Calculated properties

compound, space group, measured, method, remark, magnetic moment [μ_B/atom]
EuZn₂P₂, P-3m1, "saturation moment per atom = 1.36 μB (trigonal CaAl2Si2-type, single crystal, 2 K, SQUID magnetisation isotherm)", B3LYP, -, 1.40
Er, P63/mmc, saturation moment per atom = 9.1 μB (low-temperature saturation magnetization), BEEF-vdW, 4f moments left out, 0.00
Heusler Pd₂TiSn, Fm-3m, -, B3LYP, -, 0.00
PrNi₅, P6/mmm, -, r2SCAN, 4f moments left out, 0.31
Fe2VSn, Fm-3m, -, LDA, in its own antiferromagnetic order, 0.00
B20 MnSi, P213, saturation moment per atom = 0.2 μB (below Curie temperature), r2SCAN+rVV10, -, 1.01
Fe2B2O5, P-1, -, r2SCAN+U, in its own antiferromagnetic order, 0.00
strontium copper oxychloride, I4/mmm, -, r2SCAN+D4, in its own antiferromagnetic order, 0.00
bcc Fe, Im-3m, saturation moment per atom = 2.22 μB (magnetization), PBE, -, 2.17
triclinic copper tungstate, -, -, rev-vdW-DF2, in its own antiferromagnetic order, 0.00
honeycomb lithium iridate, -, -, optB86b-vdW, -, 0.16
rock-salt EuTe, Fm-3m, -, HSE06+D3, -, 3.50
europium oxysulfate, C2/c, -, AM05, -, 1.33
Ti₃GeC₂, P6₃/mmc, -, AM05, -, 0.00
L21 Co₂FeSi, -, saturation moment per atom = 1.468 μB, PBEsol, -, 1.32
Heusler Pd₂MnSn, -, saturation moment per atom = 1.06 μB (L2_1), optB86b-vdW, -, 1.03
tantalum trichloride, C2/m, -, BEEF-vdW, -, 0.00
L10 platinum manganese, -, -, r2SCAN0, in its own antiferromagnetic order, 0.00
Sc5Sn3, P63/mcm, -, rVV10, -, 0.00
C14 HfMn2, P63/mmc, -, HSEsol, in its own antiferromagnetic order, 0.00
dicobalt boride, I4/mcm, "net moment = 0.54 μB/atom (at a low temperature, by magnetometry, on a single crystal)", HSE06, in its own antiferromagnetic order, 0.00
1T-titanium ditelluride, P-3m1, -, vdW-DF-cx, -, 0.00
RbOs₂O₆, Fd-3m, -, BLYP, -, 0.00
Ni2MnIn, Fm-3m, saturation moment per atom = 1.11 μB (L2_1), HSE06+D3, D3 may have made this false, 1.50
mullite-type BiMn₂O₅, -, -, PBE, in its own antiferromagnetic order, 0.00
B2 ScIr, -, -, PBEsol, -, 0.00
GdAg₂, I4/mmm, -, vdW-DF2, in its own antiferromagnetic order, 0.00
KV₄O₁₀, Cmcm, -, vdW-DF2, -, 0.07
tetragonal cesium superoxide, I4/mmm, -, r2SCANh, in its own antiferromagnetic order, 0.00
Zr₅Ge₃, P6₃/mcm, -, r2SCAN+D4, -, 0.00
Th7Rh3, P63mc, -, vdW-DF2, -, 0.00
Th3P4-type La₃Se₄, -, -, AM05, -, 0.00